Within DFT-PBE, FeCo2Ni [C2/m] is found to have a unit-cell parameter a of 8.296 angstrom, a b of 2.495 angstrom, a cell length c of 4.382 angstrom, a density ρ of 8.627 g cm⁻³, a mean nearest-neighbor separation of 2.493 angstrom and a β (conventional cell) of 99.47 deg.
Within optB88-vdW, NbP [I41md] (remark: without LO-TO splitting) is found to have a highest optical phonon frequency at Γ of 385 cm⁻¹. When NbP (I41md) is measured, the highest zone-centre phonon is 391 cm⁻¹ (single crystal, Raman at room temperature).
SnMoTe4 [P21/m] (at 1 GPa) was studied in DFT (LDA), where its D(E) averaged from about 0.4 eV below to about 0.4 eV above EF equals 0.613 states/eV per atom.
Fe2Co3Ga [P4/mmm] (-1.5% biaxial strain in the (100) plane) was studied in DFT-PBE, where its theoretical bandgap equals 0.00 eV.
SiC [P-6m2] was studied in GFN1-xTB (tight binding), where its softest optical mode frequency at q = 0 (negative if unstable) equals 13.39 cm⁻¹.
GeSi2O6 [C2] (+2% biaxial strain in the (001) plane) was studied in DFT-PBEsol, where its theoretical min. direct gap equals 4.637 eV.
stannite-type Cu2ZnSnS4 (+1.6% uniaxial strain along [001], other dimensions held) was studied in DFT (r2SCAN), where its total energy per atom referenced to zero strain equals 1.442 meV atom⁻¹ and its tension-positive uniaxial stress equals 1.613 GPa.
Within DFT (r2SCAN), PtCuGe2 [Pnnm] is found to have a D(E) averaged from about 0.2 eV below to about 0.2 eV above EF of 0.316 states/eV per atom.
ordered Ga0.5Al1.5O3 [R3] was studied in DFT-PBEsol, where its electron effective mass m* equals 0.37 m0.
PdNi2 [P-3m1] (+2% uniaxial strain along [0001]) was studied in DFT-PBEsol (remark: doubtful: the run may have ended in a false, metastable or unconverged electronic or spin state), where its magnetic moment per atom equals 0.00 μ_B/atom.
PtFeCo3Ni3 [P4mm] was studied in MACE-MPA-0 (machine-learned potential), where its ΔEf equals -0.04 eV/atom.
Within DFT (r2SCAN), Ba2HfZrO6 [P4/mmm] is found to have a theoretical bandgap of 3.83 eV.
Within DFT-PBEsol, Ti2WMoAl12 [I4/mmm] (at 3 GPa) is found to have a volume of 14.8 Å³/atom.
Within PBEsol+D3(BJ), trigonal Se [P3221] (-1% uniaxial strain along [0001]) is found to have an electron effective mass m* of 0.09 m0.
Ca3SrS [Pm-3m] was studied in AM05, where its volume equals 34.9 Å³/atom.
Within r2SCAN0, La2TiO5 [Pnma] (-3% uniaxial strain along [100]) is found to have a theoretical min. direct gap of 6.240 eV.